DFT results

r2SCAN+rVV10 predicts that AlY2Te (No. 63) has a V/N of 27.0 Å^3/atom.
DFT (r2SCAN) predicts that SnGaV4C2 (No. 187) has a V/N of 12.6 Å^3/atom.
DFT (r2SCAN) gives Fe4Hf4Ge7 (No. 139) a V/N of 15.3 Å^3/atom.
r2SCAN+U gives CrFeMgO4 (No. 91) a V/N of 10.3 Å^3/atom.
DFT (r2SCAN) predicts that SnAl16Sr7Si16O64 (No. 147) has a V/N of 13.7 Å^3/atom.
DFT (r2SCAN) gives PrOS (No. 64) a V/N of 19.0 Å^3/atom.
DFT (r2SCAN) predicts that Hf2ScSb (No. 82) has a V/N of 22.7 Å^3/atom.
r2SCAN+U predicts that V3Mg2O8 (No. 186) has a V/N of 10.5 Å^3/atom.
DFT (r2SCAN) gives Os3MnSc2 (No. 194) a V/N of 16.3 Å^3/atom.
DFT (r2SCAN) gives LaGe3 (No. 63) a V/N of 23.2 Å^3/atom.
DFT (r2SCAN) gives Cs2CeO3 (Cmc21) a V/N of 24.1 Å^3/atom.
r2SCAN+rVV10 gives ordered CdTe0.5S0.5 (No. 8) a V/N of 29.4 Å^3/atom.
DFT (r2SCAN) gives Mg16O17 (No. 47) (spin polarisation off) a V/N of 9.4 Å^3/atom.
r2SCAN+U gives NiO2 (R-3m) a V/N of 10.3 Å^3/atom.
DFT (r2SCAN) gives Pd2BiTe3 (No. 4) a V/N of 25.0 Å^3/atom.
DFT (r2SCAN) gives IrNi3Si4 (No. 6) a V/N of 12.6 Å^3/atom.
r2SCAN+U predicts that W2CoYO8 (No. 3) has a V/N of 11.9 Å^3/atom.
DFT (r2SCAN) predicts that SnIn24Si23O72 (No. 149) has a V/N of 13.5 Å^3/atom.
DFT (r2SCAN) predicts that BiMg32Nb15O72 (P3) has a V/N of 10.8 Å^3/atom.
DFT (LDA) gives diniobium carbide (Nb2C) (No. 62) a V/N of 13.5 Å^3/atom.
DFT (r2SCAN) gives BaLaCuO5B (No. 100) a V/N of 13.0 Å^3/atom. Measurements on it find a volume of 12.96 Å³/atom (diffraction).
r2SCAN+rVV10 gives half-Heusler yttrium palladium bismuthide a V/N of 24.6 Å^3/atom.
DFT (r2SCAN) gives ordered Zr0.5Ti0.5Si (No. 31) a V/N of 16.2 Å^3/atom.
DFT (r2SCAN) gives Y5ThN6 (C2/m) a V/N of 15.2 Å^3/atom.